First-principles data

K2GaH5 (space group P4/mmm) by PET-MAD-S 1.6+D3(BJ) (machine-learned potential) => shear modulus (Hill average) 13.35 GPa, Young's modulus (Hill average) 32.46 GPa, elastic constant C11 37.56 GPa, elastic constant C12 -2.37 GPa, elastic constant C13 13.62 GPa, elastic constant C33 62.57 GPa
In6P4AsSb (space group P3m1) by DFT-PBEsol => shear modulus (Hill average) 27.65 GPa, Young's modulus (Hill average) 71.73 GPa, elastic constant C11 98.65 GPa, elastic constant C12 42.79 GPa, elastic constant C13 32.86 GPa, elastic constant C33 116.7 GPa
AgAuHgSiSeTe3 (space group P1) by DFT-PBEsol => shear modulus (Hill average) 11.97 GPa, Young's modulus (Hill average) 32.34 GPa, Poisson's ratio (Hill average) 0.351, longitudinal speed of sound in a polycrystal 2.691 km/s, transverse speed of sound in a polycrystal 1.289 km/s, elastic Debye temperature 141.0 K
KB2NbO6 (space group R-3) by SevenNet-l3i5 (machine-learned potential) => shear modulus (Hill average) 29.75 GPa, Young's modulus (Hill average) 73.10 GPa, elastic constant C11 164.1 GPa, elastic constant C12 12.54 GPa, elastic constant C13 23.61 GPa, elastic constant C33 38.53 GPa
Ba2NbSnO6 (space group P4/mmm) by MACE-MPA-0 (machine-learned potential) => shear modulus (Hill average) 74.51 GPa, Young's modulus (Hill average) 181.9 GPa, elastic constant C11 221.6 GPa, elastic constant C12 58.55 GPa, elastic constant C13 52.45 GPa, elastic constant C33 207.1 GPa
InAlPSb (space group P222_1) by DFT-PBEsol => shear modulus (Hill average) 29.46 GPa, Young's modulus (Hill average) 75.90 GPa, Poisson's ratio (Hill average) 0.288, Vickers hardness (empirical estimate) 4.449 GPa, longitudinal speed of sound in a polycrystal 4.673 km/s
Ag2HgSnS4 (space group I-42m) by MACE-MPA-0 (machine-learned potential) => shear modulus (Hill average) 13.45 GPa, Young's modulus (Hill average) 36.87 GPa, elastic constant C11 55.34 GPa, elastic constant C12 44.48 GPa, elastic constant C13 42.84 GPa, elastic constant C33 57.18 GPa
CdBi2Te2Se2 (space group C2) by DFT-PBEsol => shear modulus (Hill average) 14.79 GPa, Young's modulus (Hill average) 39.19 GPa, Poisson's ratio (Hill average) 0.325, longitudinal speed of sound in a polycrystal 2.772 km/s, transverse speed of sound in a polycrystal 1.410 km/s
alpha-quartz silicon dioxide, under 1.5 GPa by PET-OMAD-S (machine-learned potential) => shear modulus (Hill average) 36.40 GPa, Young's modulus (Hill average) 82.50 GPa, elastic constant C11 73.61 GPa, elastic constant C12 15.42 GPa, elastic constant C13 14.74 GPa, elastic constant C33 104.0 GPa [experimental value: SiO2 (P3121) at ambient pressure: shear modulus 44.3 GPa (295 K, Voigt-Reuss-Hill average of measured elastic constants); SiO2 (P3221) at ambient pressure: C11 86.76 GPa (303 K, resonant ultrasound spectroscopy), C12 7.036 GPa (296 K, ultrasonic pulse-echo); SiO2 (quartz, P3121) at ambient pressure: Young's modulus 76 GPa (single crystal, whisker, along whisker axis); SiO2 (α-quartz, P3121) at ambient pressure: C13 11.93 GPa, C33 107.1 GPa (single crystal, 298 K)]
Ga3Al2BAs6 (space group P3m1) by DFT (LDA) => shear modulus (Hill average) 44.68 GPa, Young's modulus (Hill average) 113.3 GPa, elastic constant C11 142.1 GPa, elastic constant C12 53.74 GPa, elastic constant C13 42.86 GPa, elastic constant C33 172.5 GPa
Zn3PCl2I (space group Pm) by MACE-MPA-0+D3(BJ) (machine-learned potential) => shear modulus (Hill average) 14.40 GPa, Young's modulus (Hill average) 37.57 GPa, Poisson's ratio (Hill average) 0.305, longitudinal speed of sound in a polycrystal 3.605 km/s, transverse speed of sound in a polycrystal 1.910 km/s, elastic Debye temperature 215.8 K
VRh (space group Pm-3m) by hybrid DFT (HSE06) (remark: doubtful: the cell is unstable against strain in DFT) => shear modulus (Hill average) 85.81 GPa, Young's modulus (Hill average) 222.9 GPa, elastic constant C11 296.9 GPa, elastic constant C12 128.1 GPa, elastic constant C44 86.79 GPa, Poisson's ratio (Hill average) 0.298
ordered In0.5Ga0.5Sb (space group P3m1) by PET-OMAD-S (machine-learned potential) => shear modulus (Hill average) 20.93 GPa, Young's modulus (Hill average) 54.16 GPa, elastic constant C11 70.89 GPa, elastic constant C12 31.72 GPa, elastic constant C13 24.80 GPa, elastic constant C33 89.85 GPa
VIr5 (space group Cmmm) by MACE-MPA-0 (machine-learned potential) => shear modulus (Hill average) 210.8 GPa, Young's modulus (Hill average) 532.4 GPa, Poisson's ratio (Hill average) 0.263, longitudinal speed of sound in a polycrystal 5.778 km/s, transverse speed of sound in a polycrystal 3.277 km/s, elastic Debye temperature 447.3 K
Ta2W4Nb (space group R-3m) by PET-MAD-S 1.6 (machine-learned potential) => shear modulus (Hill average) 81.06 GPa, Young's modulus (Hill average) 212.5 GPa, elastic constant C11 298.8 GPa, elastic constant C12 136.9 GPa, elastic constant C13 126.4 GPa, elastic constant C33 306.7 GPa
Ga2Al2N3P (space group Cm) by MACE-MPA-0 (machine-learned potential) => shear modulus (Hill average) 63.69 GPa, Young's modulus (Hill average) 162.5 GPa, Poisson's ratio (Hill average) 0.276, Vickers hardness (empirical estimate) 9.617 GPa, longitudinal speed of sound in a polycrystal 7.075 km/s, transverse speed of sound in a polycrystal 3.938 km/s
Sr2Mg2HfScPd4 (space group C222) by PET-OMat-S (machine-learned potential) => shear modulus (Hill average) 23.58 GPa, Young's modulus (Hill average) 62.62 GPa, Poisson's ratio (Hill average) 0.328, longitudinal speed of sound in a polycrystal 3.853 km/s, transverse speed of sound in a polycrystal 1.949 km/s, elastic Debye temperature 227.6 K
Pt2Ag3Au3 (space group Fmmm) by PET-OMAD-S (machine-learned potential) => shear modulus (Hill average) 40.34 GPa, Young's modulus (Hill average) 111.8 GPa, highest zone-centre vibration of the computed cell 185.8 cm⁻¹, Poisson's ratio (Hill average) 0.386, longitudinal speed of sound in a polycrystal 3.599 km/s, transverse speed of sound in a polycrystal 1.554 km/s
Y2Ni6B (space group Fm-3m) by SevenNet-l3i5 (machine-learned potential) (remark: doubtful: the cell is unstable against strain in DFT) => shear modulus (Hill average) 29.80 GPa, Young's modulus (Hill average) 83.45 GPa, elastic constant C11 189.6 GPa, elastic constant C12 114.0 GPa, elastic constant C44 25.40 GPa, Poisson's ratio (Hill average) 0.400
LaSn2 (space group P-3m1) by PET-MAD-S 1.6 (machine-learned potential) (remark: doubtful: it relaxed to a cell whose proportions differ from the given one's by over 8%) => shear modulus (Hill average) 15.50 GPa, Young's modulus (Hill average) 42.81 GPa, elastic constant C11 87.74 GPa, elastic constant C12 58.61 GPa, elastic constant C13 45.39 GPa, elastic constant C33 74.15 GPa
TiSiO4 (space group I41/amd) by PET-OMAD-S (machine-learned potential) => shear modulus (Hill average) 102.8 GPa, Young's modulus (Hill average) 268.1 GPa, elastic constant C11 393.2 GPa, elastic constant C12 91.56 GPa, elastic constant C13 168.8 GPa, elastic constant C33 425.1 GPa
ScLu3Zr2 (space group P-62m) by SevenNet-l3i5 (machine-learned potential) => shear modulus (Hill average) 18.63 GPa, Young's modulus (Hill average) 50.99 GPa, elastic constant C11 84.72 GPa, elastic constant C12 51.27 GPa, elastic constant C13 53.50 GPa, elastic constant C33 100.0 GPa
Rb4Pd2Se3S (space group Cm) by MACE-MPA-0 (machine-learned potential) => shear modulus (Hill average) 11.41 GPa, Young's modulus (Hill average) 30.02 GPa, highest zone-centre vibration of the computed cell 273.8 cm⁻¹, energy of mixing from Rb2PdS2 and Rb2PdSe2 in the Immm structure 2.906 meV/atom, Poisson's ratio (Hill average) 0.315, longitudinal speed of sound in a polycrystal 3.036 km/s
ThTl2F6 (space group P-62m) by DFT-PBEsol => shear modulus (Hill average) 11.07 GPa, Young's modulus (Hill average) 30.99 GPa, elastic constant C11 62.71 GPa, elastic constant C12 52.16 GPa, elastic constant C13 30.58 GPa, elastic constant C33 115.9 GPa